DFT results

We ran r2SCAN on CuAl2Se3Br (Cm) (on the lattice of CuAl2Se3I) and found that its static relative permittivity is 7.3. When Ba2ZrPtO6 (Fm-3m) is calculated with LDA, the formation enthalpy is -2.81 eV/atom. When orthorhombic perovskite strontium zirconium trioxide (Pnma) (+2% biaxial strain in the (001) plane) is calculated with r2SCAN, the calculated energy gap is 4.10 eV. When Na2PtIBr5 (P1) is calculated with DD-r2SCANH, the calculated energy gap is 2.93 eV. When LaAuSn (P63mc) (+2% biaxial strain in the (0001) plane, other dimensions held) is calculated with LDA (remark: doubtful: the average over energy may be far from the value at the Fermi level itself, and can even change the other way), the density of states N(E) averaged over approximately EF ± 0.2 eV is 0.248 states/eV per atom. We ran PBEsol on Ag2AlBS4 (I-4) (+1.5% biaxial strain in the (001) plane) and found that its static relative permittivity is 9.3. When Hf2VMo2 (R-3m) (+1.2% uniaxial strain along [11-20]) is calculated with PET-OMAD-S (machine-learned potential), the wavenumber of the lowest-lying optical phonon at the Brillouin zone centre (negative if imaginary) is 121.6 1/cm. We ran PBEsol+DMFT on BaRuAsO6 (P312) (remark: not the ground state) and found that its calculated energy gap is 1.05 eV. When NiSi2P3 (Imm2) (+1% uniaxial strain along [100]) is calculated with SCAN+rVV10, the calculated energy gap is 0.00 eV. We ran r2SCAN on the Sc-Zr-Ga compound ScZrGa (I4mm) (on the lattice of ScZrAl) (remark: without LO-TO splitting) and found that its highest optical phonon frequency at Γ is 207 1/cm. We ran PBEsol on TiSiN2O (Cc) and found that its formation enthalpy is -1.80 eV/atom. We ran PBEsol on LaZnSi (I-4m2) and found that its V/N is 21.6 Å^3/atom. When low-cristobalite aluminium orthophosphate is calculated with DD-r2SCANH, the calculated minimum vertical band gap is 10.47 eV. When Cu7Ga (Fm-3m) is calculated with HSE12s, the V/N is 12.4 Å^3/atom. We ran PET-OMAD-S (machine-learned potential) on TiTaGe (titanium tantalum germanide) (Pmmn) and found that its K0 is 149 GPa. We ran r2SCAN+SOC on the Ba-Au-Sn compound BaAuSn (Imm2) and found that its calculated energy gap is 0.00 eV. We ran r2SCAN on the Rh-Ir compound Rh3Ir (Pm-3m) and found that its formation enthalpy is -0.01 eV/atom. We ran HSE06 on TaMoNiAl (F-43m) and found that its wavenumber of the lowest-lying optical phonon at the Brillouin zone centre (negative if imaginary) is 176.7 1/cm. We ran TPSS on Pd5Pt3Si4 (palladium platinum silicide) (I-42m) and found that its density of states N(E) averaged over approximately EF ± 0.4 eV is 0.372 states/eV per atom and its mixing energy relative to Pt2Si and Pd2Si in the I4/mmm structure is -17.21 meV atom⁻¹. We ran r2SCAN on CdHg3ZnS5 (cadmium mercury zinc sulfide) (R3m) and found that its wavenumber of the lowest-lying optical phonon at the Brillouin zone centre (negative if imaginary) is 18.39 1/cm, its average κL at 300 K is 0.813 W m⁻¹ K⁻¹, its κ_lat ⊥ c at 300 K is 0.955 W m⁻¹ K⁻¹ and its direction-averaged lattice contribution to the thermal conductivity at 300 K with every element isotopically pure is 0.818 W m⁻¹ K⁻¹. When 3R-MoSSe (R3m) (at 2 GPa) is calculated with PET-OMat-S+D3(BJ) (machine-learned potential) (remark: without LO-TO splitting), the highest optical phonon frequency at Γ is 438 1/cm. In experiments on MoSSe (P3m1), the highest zone-centre phonon is 442 cm⁻¹ (film, 1 layer, 10 K, Raman). We ran r2SCAN on Cs3K2AgSb2 (cesium potassium silver antimonide) (R-3m) and found that its V/N is 41.8 Å^3/atom. We ran PBEsol on MgZn3O4 (magnesium zinc oxide) (Amm2) (remark: without LO-TO splitting) and found that its highest optical phonon frequency at Γ is 576 1/cm. We ran DD-PBE0 on Ba2SrS3 (Immm) and found that its calculated energy gap is 3.75 eV.